{"formula": "LaIr2Al2", "sg": "I4/mmm", "xc": "r²SCAN", "room-temperature resistivity [μΩ-cm]": 20.8}
{"formula": "SrPdMnSiGe", "sg": "C2", "xc": "HISS", "remark": "doubtful", "volume per atom [Å^3/atom]": 19.7}
{"formula": "SrCaO2", "sg": "I41/amd", "case": "+3% uniaxial strain along [110], other dimensions held", "xc": "r²SCAN", "frequency of the lowest Γ-point optical mode (negative values denote imaginary frequencies) [1/cm]": 128.6, "orientationally averaged electronic relative permittivity ε_r,∞": 3.515, "zero-frequency electronic refractive index (directional average)": 1.875}
{"formula": "CdPb₃Se₂Te₂", "sg": "No. 160", "xc": "RS-DDH", "calculated direct band gap [eV]": 0.971}
{"formula": "ZnSr₂O₂ClBr", "sg": "No. 107", "xc": "MS1", "ΔE_f [eV per atom]": -2.29}
{"formula": "Pt4Si5Ge3", "sg": "P-43m", "xc": "HSE", "density of states N(E) averaged over approximately E_F ± 0.4 eV [states/eV per atom]": 0.274, "maximum zone-centre phonon frequency ω_max of the modelled cell [1/cm]": 370.4, "energy of mixing ΔE_mix (reference states: PtSi₂ and PtGe₂, both in space group Fm3̄m) [meV atom⁻¹]": 26.14}
{"formula": "LaYCN2O2", "sg": "P3m1", "case": "at 15 GPa", "xc": "evGW0@PBEsol", "calculated E_gap [eV]": 5.48}
{"formula": "Rb₂CN₂", "sg": "No. 12", "xc": "GGA-PBEsol", "total (electronic + ionic) dielectric constant": 7.6}
{"formula": "K₂GeH₆", "sg": "No. 225", "xc": "MACE-MPA-0 (machine-learned potential)", "remark": "without LO-TO splitting", "highest phonon wavenumber at q = 0 (without LO–TO splitting) [1/cm]": 1559}
{"formula": "coloradoite (HgTe)", "case": "ε_[111] = +2%, uniaxial", "xc": "rev-vdW-DF2", "remark": "without LO-TO splitting", "highest phonon wavenumber at q = 0 (without LO–TO splitting) [1/cm]": 103, "experiment": "HgTe (zinc blende, F-43m): highest zone-centre phonon 116 cm⁻¹ (film, 1.5 K, resonant Raman scattering)"}
{"formula": "Ca₃Sr₃GeS₈", "sg": "No. 166", "xc": "r²SCAN", "remark": "without LO-TO splitting", "highest phonon wavenumber at q = 0 (without LO–TO splitting) [1/cm]": 282}
{"formula": "AuCa₂", "sg": "No. 64", "xc": "HSE", "ΔE_f [eV per atom]": -0.45}
{"formula": "IrRuBaGe₂", "sg": "No. 119", "xc": "r²SCAN", "unit-cell parameter a [Å]": 4.295, "unit-cell edge length c [Å]": 11.41, "D_calc [g/cm3]": 9.090, "mean nearest-neighbour distance [Å]": 2.646}
{"formula": "MoPd4", "sg": "R-3m", "xc": "SevenNet-0 (machine-learned potential)", "frequency of the lowest Γ-point optical mode (negative values denote imaginary frequencies) [1/cm]": 49.92}
{"formula": "In₃Ru", "sg": "No. 136", "xc": "r2SCAN+D3(BJ)", "calculated direct band gap [eV]": 0.776}
{"formula": "Cu₄NbIn", "sg": "No. 216", "xc": "HISS", "frequency of the lowest Γ-point optical mode (negative values denote imaginary frequencies) [1/cm]": 54.79}